First-principles data

Al4CuTi (I4/mmm, no. 139), Ti-site W (W_Ti), site fraction 1/4
functional: r2SCAN
lattice parameter a: 6.299 Å
c-axis length: 5.497 Å
mean distance between the dopant and its 10 nearest neighbours: 2.638 Å
volume change per atom: -1.502 %

L12 Pt3Sn, Pt-site Au (Au_Pt), with 3.7% gold
functional: r2SCAN
lattice parameter a: 4.032 Å
mean distance between the dopant and its 12 nearest neighbours: 2.873 Å
volume change per atom: 0.478 %

α-tellurium(IV) oxide (P41212, no. 92), Te-site Pd (Pd_Te), site fraction 1/8
functional: HSE06
lattice parameter a: 4.953 Å
c-axis length: 7.118 Å
mean distance between the dopant and its 4 nearest neighbours: 1.982 Å
volume change per atom: -5.296 %

ScO2 (scandium dioxide) (C2/m, no. 12), Sc-site Lu (Lu_Sc), site fraction 1/8
functional: r2SCAN
lattice parameter a: 6.589 Å
unit cell dimension b: 3.396 Å
c-axis length: 5.787 Å
mean distance between the dopant and its 7 nearest neighbours: 2.239 Å
volume change per atom: 1.867 %

PdPtTi2 (Cmmm, no. 65)
functional: r2SCAN
lattice parameter a: 5.636 Å
unit cell dimension b: 7.701 Å
c-axis length: 2.815 Å

MgSn2O3 (Pmmn)
functional: HSE06+D3
lattice parameter a: 3.781 Å
unit cell dimension b: 11.38 Å
c-axis length: 4.828 Å
theoretical density: 4.950 g/cm³
mean nearest-neighbour distance: 2.045 Å
mean interlayer spacing ⟨d⟩: 4.828 Å

CuLaSe2 (P21/c, no. 14), Se-site Sb (Sb_Se) (3-fold site), site fraction 1/16
functional: r2SCAN
lattice parameter a: 6.819 Å
unit cell dimension b: 7.639 Å
c-axis length: 7.302 Å
mean distance between the dopant and its 3 nearest neighbours: 2.594 Å
volume change per atom: 0.964 %

GeSiSrZn2 (I4mm, no. 107)
functional: r2SCAN
lattice parameter a: 4.364 Å
c-axis length: 10.29 Å

Y8CoIn3 (P63mc)
functional: r2SCAN
lattice parameter a: 10.35 Å
c-axis length: 7.090 Å
observed: a = 10.368, c = 7.007 Å (X-ray powder diffraction)

chalcopyrite silver gallium ditelluride
functional: HSE06
lattice parameter a: 6.384 Å
c-axis length: 12.13 Å
observed: a = 6.301, c = 11.96 Å (chalcopyrite, 298 K)

AgAu4Ge3La2 (P-4m2, no. 115)
functional: r2SCAN
lattice parameter a: 4.446 Å
c-axis length: 10.79 Å

Mo4S2SeTe5 (P3m1)
functional: r²SCAN+rVV10
lattice parameter a: 3.420 Å
c-axis length: 27.23 Å

MgAu14Cu (P4/mmm), Zn substituting for Au (site 4 of 5), 1 in 28
functional: r2SCAN
lattice parameter a: 5.788 Å
c-axis length: 8.129 Å
mean distance between the dopant and its 12 nearest neighbours: 2.822 Å
volume change per atom: -0.622 %

Ca3STe2 (P-3m1, no. 164)
functional: HSE06
lattice parameter a: 4.342 Å
c-axis length: 10.72 Å
theoretical density: 3.867 g/cm³
mean nearest-neighbour distance: 3.048 Å
minimum interatomic distance: 2.952 Å

CdP2Rb4 (R-3m, no. 166), P-site S (S_P), site fraction 1/8
functional: r2SCAN
lattice parameter a: 5.968 Å
c-axis length: 27.92 Å
mean dopant–nearest-neighbour distance: 2.488 Å
volume change per atom: 0.841 %

Ru5Rh3Co4 (P3m1), Ni substituting for Co (next to 6 Co, 3 Rh and 3 Ru), 6.25% Ni
functional: PBEsol
lattice parameter a: 2.649 Å
c-axis length: 24.77 Å
mean distance between the dopant and its 12 nearest neighbours: 2.600 Å
volume change per atom: 0.070 %

Co2FeSi (Fm-3m, no. 225)
functional: PBEsol
lattice parameter a: 5.548 Å
observed: a = 5.64 Å (bulk)

MgYIn (P31m), Al substituting for Mg, 1 in 9
functional: PBEsol
lattice parameter a: 7.420 Å
c-axis length: 4.605 Å
mean distance between the dopant and its 12 nearest neighbours: 3.228 Å
volume change per atom: -0.941 %

Al3As6B2In (P1, no. 1), B-site Hg (Hg_B) (site 1 of 2), site fraction 1/4
functional: r2SCAN
lattice parameter a: 4.005 Å
unit cell dimension b: 6.839 Å
c-axis length: 10.47 Å
mean distance between the dopant and its 4 nearest neighbours: 2.652 Å
volume change per atom: 5.983 %

Ca2NH (dicalcium nitride hydride) (Fd-3m, no. 227)
functional: HSE06
lattice parameter a: 10.07 Å
theoretical density: 2.473 g/cm³
mean nearest-neighbour distance: 2.462 Å
minimum interatomic distance: 2.400 Å
observed: a = 10.13 Å (rocksalt-based)

Ti3Pd5 (P4/mmm), As substituting for Ti (next to 10 Pd and 4 Ti), 16.7% As
functional: r2SCAN
lattice parameter a: 3.263 Å
c-axis length: 11.55 Å
mean distance between the dopant and its 14 nearest neighbours: 2.903 Å
volume change per atom: -0.185 %

YNi3AlB (P6/mmm)
functional: r2SCAN
lattice parameter a: 5.178 Å
c-axis length: 6.652 Å

C2CrN3Ti4 (R3m, no. 160), N-site F (F_N) (site 1 of 3), site fraction 1/12
functional: r2SCAN
lattice parameter a: 3.030 Å
c-axis length: 36.67 Å
mean distance between the dopant and its 6 nearest neighbours: 2.261 Å
volume change per atom: 0.967 %

Ge12SbSi19 (Cm, no. 8)
functional: r2SCAN
lattice parameter a: 13.62 Å
unit cell dimension b: 7.844 Å
c-axis length: 13.60 Å

A15 Cr3Pt, Pt-site Re (Re_Pt), with 12.5% rhenium
functional: r2SCAN
lattice parameter a: 4.638 Å
mean distance between the dopant and its 12 nearest neighbours: 2.561 Å
volume change per atom: 0.117 %

AuAgF5 (C2/c), Cd substituting for Ag, 1 in 4
functional: r²SCAN+D3(BJ)
lattice parameter a: 6.317 Å
unit cell dimension b: 7.377 Å
c-axis length: 8.008 Å
mean distance between the dopant and its 4 nearest neighbours: 2.233 Å
volume change per atom: 1.399 %

MoS3TaTe (P2/m, no. 10), Mo-site Sb (Sb_Mo), site fraction 1/4
functional: r²SCAN+D3(BJ)
lattice parameter a: 5.864 Å
unit cell dimension b: 3.425 Å
c-axis length: 12.82 Å
mean distance between the dopant and its 6 nearest neighbours: 2.676 Å
volume change per atom: 5.816 %

AsAuO3 (C2/m, no. 12), O-site Se (Se_O) (2-fold site), site fraction 1/24
functional: r2SCAN
lattice parameter a: 5.004 Å
unit cell dimension b: 8.558 Å
c-axis length: 6.330 Å
mean distance between the dopant and its 2 nearest neighbours: 2.423 Å
volume change per atom: 2.275 %

C15 ScIr2 (Fd-3m), Mg substituting for Sc, 1 in 8
functional: r2SCAN
lattice parameter a: 7.368 Å
mean distance between the dopant and its 16 nearest neighbours: 3.084 Å
volume change per atom: -0.188 %

NiC4N2H8O4 (C2/m, no. 12), O-site F (F_O), site fraction 1/8
functional: r²SCAN+rVV10
lattice parameter a: 7.464 Å
unit cell dimension b: 8.223 Å
c-axis length: 5.396 Å
mean dopant–nearest-neighbour distance: 1.416 Å
volume change per atom: 0.457 %

Nb2MoAl9 (C2/m)
functional: r2SCAN
lattice parameter a: 9.284 Å
unit cell dimension b: 3.872 Å
c-axis length: 11.32 Å

B3P2Sb (Imm2), Ga substituting for B (next to 3 P and 1 Sb), 1 in 27
functional: r2SCAN
lattice parameter a: 3.390 Å
unit cell dimension b: 10.16 Å
c-axis length: 4.817 Å
mean distance between the dopant and its 4 nearest neighbours: 2.284 Å
volume change per atom: 2.266 %